Calculated properties

| formula | space group | case | measured | theory | remark | result |
|---|---|---|---|---|---|---|
| Be2PN3 | Cmc21 | Sn substituting for P, 1 in 6 | - | hybrid DFT (HSE06) | doubtful: the run may have ended in a false, metastable or unconverged electronic or spin state | computed widest gap near the Fermi level 5.529 eV; net spin moment of the cell 0.001 μB; largest spin moment on one atom 0.002 μB |
| Ga6Al2NP7 | R3m | Te substituting for P (site 3 of 7), 1 in 21 | - | hybrid DFT (HSE06) | doubtful: the k-mesh, or the interpolation on it, may be too coarse | computed widest gap near the Fermi level 0.665 eV |
| tetragonal Mg₂Zn₃S₅ | I-4m2 | neutral oxygen in an interstitial position, calculated in a cell of 50 atoms | - | DFT-LDA | - | computed widest gap near the Fermi level 2.001 eV; computed gap between filled and empty levels 2.001 eV |
| orthorhombic SrCaZnPAs | Cmc2₁ | neutral vacancy on the phosphorus sublattice, calculated in a cell of 30 atoms | - | AM05 | - | computed widest gap near the Fermi level 0.728 eV; computed gap between filled and empty levels 0.000 eV |
| monoclinic HgZn₂Te₃ | Pm | - | - | hybrid DFT (HSE06) | - | computed widest gap near the Fermi level 1.244 eV; computed gap between filled and empty levels 1.244 eV |
| chalcopyrite magnesium silicon phosphide | - | ruthenium dopant on a silicon site, substituted fraction x = 1/10 | undoped MgSiP2 (chalcopyrite, I-42d): band gap = 2.03 eV | GW (G₀W₀@PBE) | - | computed widest gap near the Fermi level 0.931 eV; computed gap between filled and empty levels 0.931 eV |
| tetragonal CsRbBrI | P4/mmm | - | - | hybrid DFT (HSE06) | - | computed widest gap near the Fermi level 4.803 eV; computed gap between filled and empty levels 4.803 eV |
| monoclinic strontium metaniobate | - | - | band gap = 4.18 eV (powder, UV-vis diffuse reflectance absorption edge) | hybrid DFT (HSE06) | - | computed widest gap near the Fermi level 4.581 eV; computed gap between filled and empty levels 4.581 eV |
| LN-type zinc metatitanate | - | cadmium dopant on a titanium site, substituted fraction x = 1/8 | undoped ZnTiO3 (R-3): band gap = 3.06 eV | r²SCAN+rVV10 | - | computed widest gap near the Fermi level 2.906 eV; computed gap between filled and empty levels 0.137 eV |
| cubic LaOH | F-43m | nitrogen dopant on an oxygen site, substituted fraction x = 1/8 | - | DD-RSH-CAM | - | computed widest gap near the Fermi level 2.479 eV; net spin moment of the cell 1 μB; largest spin moment on one atom 0.600 μB |
| OII-hafnium oxide | - | - | HfO2 (phase not stated): band gap = 6.0 eV (gate dielectric) | DD-r²SCANH | - | computed widest gap near the Fermi level 5.500 eV; computed gap between filled and empty levels 5.500 eV |
| TlSe-type InGaTe2 | I4/mcm | - | - | r²SCANh | - | computed widest gap near the Fermi level 0.419 eV; computed gap between filled and empty levels 0.419 eV |